In7N2P5 [R3m]; DFT-PBEsol; volume 22 Å³/atom
KB2TaO6 [R-3]; SevenNet-l3i5 (machine-learned potential); volume 13 Å³/atom
Au2CuZn4 [R-3m]; r2SCAN+SOC; volume 16 Å³/atom
RbKCd2Cl4Br2 [I4/mmm]; PET-MAD-S 1.6 (machine-learned potential); volume 30 Å³/atom
V3Mo2Rh [P4/mmm]; PET-OMAD-S (machine-learned potential); volume 14 Å³/atom
Hf2ZrGa3Al6 [Fmmm]; DFT-HSE06; volume 17 Å³/atom
Ag3SbTe3 [R3c]; DFT-HSE06; volume 30 Å³/atom
ordered In0.25Ga0.25Al0.5Sb0.25As0.75 [Cm]; DFT (LDA); volume 25 Å³/atom
InSn [P4/mmm]; DFT-HSE06; volume 27 Å³/atom
ordered InP0.6As0.4 [R3m]; PET-MAD-S 1.6 (machine-learned potential); volume 27 Å³/atom
In3P2As [P-3m1], under uniaxial strain of +1% in the [0001] direction; DFT-r2SCAN; volume 22 Å³/atom
Rb2CuBi [Cmcm]; SG4; volume 37 Å³/atom
Hf3Au [Pm-3n]; DFT-PBEsol; volume 20 Å³/atom
ordered Cd0.75Zn0.25O [P-43m], under biaxial strain of -0.5% in the (110) plane; WC; volume 15 Å³/atom
TlSnI3 [R-3]; PET-OMat-S (machine-learned potential); volume 48 Å³/atom
PtZnAgSb [F-43m]; DFT-r2SCAN; volume 18 Å³/atom
ordered Cu2HgSi0.5Ge0.5S4 [Pm]; DFT (LDA); volume 19 Å³/atom
ordered Cd0.5Hg0.5Se0.5S0.25Te0.25 [Pm]; DFT (LDA); volume 28 Å³/atom
ordered Ba2Si0.5Ge0.5Te2Se2 [Pm]; DFT-r2SCAN; volume 35 Å³/atom
TiIrCoAl [F-43m], under 8 GPa; r2SCAN+rVV10; volume 13 Å³/atom
NbCdCl4 [C2/m]; HSE06+D3(BJ); volume 25 Å³/atom
YIn2AlN4 [Pmm2]; PET-OMAD-S (machine-learned potential); volume 15 Å³/atom
t-Se, under biaxial strain of -1.5% in the (10-10) plane; vdW-DF2; volume 30 Å³/atom; vs experiment: unstrained Se (P3221): volume 27.10 Å³/atom (diffraction)
V6IrGa [Pm-3]; rVV10; volume 14 Å³/atom